| Compound | Symmetry | System | Functional | Remark | Result | measured |
|---|---|---|---|---|---|---|
| Sc3Se2Si | Immm, #71 | - | hybrid DFT (HSE06) | - | K_0 85 GPa | - |
| Mo4Ta5 | I4/mmm, #139 | - | MACE-MPA-0 (machine-learned potential) | - | ΔE_f -0.16 eV atom⁻¹ | - |
| InLa8Mg2 | C2/m, #12 | (001) surface, film 15.2 angstroms in thickness | DFT (LDA) | doubtful: it includes the strain energy of another functional's geometry | surface energy per unit area 0.93 J/m2 | - |
| CrFe4Rh | F-43m | neutral Cr-on-Fe antisite, 24-atom cell | DFT (r2SCAN) | doubtful | mean radial shift ⟨Δr⟩ of the defect's first neighbours (negative if inward) 0.003 Å; displacement d_max of the most displaced host atom 0.035 Å | - |
| SO3 | P21/c | - | r2SCAN+rVV10 | - | length of lattice vector a 6.057 Å; cell parameter along the b axis 4.031 Å; cell parameter along the c axis 8.862 Å | a = 6.2, b = 4.06, c = 9.31 Å (X-ray diffraction, on the paper's own axes) |
| RuPt2 | I4/mmm | (001) surface, 17.5 Å film | r2SCAN+SOC | - | electron work function 5.47 eV | - |
| As2Au3K3 | R-3m, #166 | neutral K antisite on the Au site (KAu), 32 atoms per supercell, pure elements as reference | hybrid DFT (HSE06) | doubtful: it includes the strain energy of another functional's geometry | formation enthalpy 1.32 eV | - |
| In3N7Sc3Y | Cm, #8 | Sn atom occupying an In lattice site (SnIn) (site 2 of 3), 1 of 9 replaced | r2SCAN+D3(BJ) | - | theoretical largest energy gap near the Fermi level 1.754 eV; theoretical occupied-unoccupied gap 0.000 eV | - |
| Cd2InNaS4 | I-42m, #121 | - | DFT (r2SCAN) | - | ΔE_f -0.95 eV atom⁻¹ | - |
| CsH6AsC2Se2 | C2/c, #15 | neutral Cs vacancy defect (VCs), 48-atom simulation cell | DFT (LDA) | - | total spin moment per cell 0.914 μ_B; maximum local spin moment 0.091 μ_B | - |
| C3Sc4 | I-43d, #220 | Ru atom occupying a Sc lattice site (RuSc), 1 of 16 replaced | DFT (r2SCAN) | - | length of lattice vector a 7.130 Å; ⟨d⟩ from the doped site to its 3 NNs 2.247 Å; change in average atomic volume -3.087 % | - |
| body-centered tetragonal elemental gallium | - | (110) surface, film 9.9 angstroms in thickness | hybrid DFT (HSE06) | - | electron work function 4.27 eV | Ga (Cmce): work function = 4.2 eV (metallic) |
| Co5CuNi | R3m, #160 | (11-20) surface, film 6.1 angstroms in thickness | DFT (r2SCAN) | - | density of electronic states g(E) within roughly 0.2 eV on either side of the Fermi level 0.797 states/eV per atom; spin polarization P close to the Fermi level -63.08 %; maximum local spin moment 2.125 μ_B | - |
| double perovskite barium indium tantalate | - | Sc atom occupying a Ba lattice site (ScBa), 1 of 8 replaced | DD-PBE0 | - | theoretical largest energy gap near the Fermi level 4.445 eV; theoretical occupied-unoccupied gap 1.614 eV; total spin moment per cell 1 μ_B; maximum local spin moment 0.433 μ_B | - |
| Ca3MnCo2Ru3P6 | F222 | - | PET-OMat-S (machine-learned potential) | - | K_0 81 GPa | - |
| As2Cu6PS7 | P1, #1 | two solute atoms near each other | WC | - | density of electronic states g(E) within roughly 0.4 eV on either side of the Fermi level 0.300 states/eV per atom | - |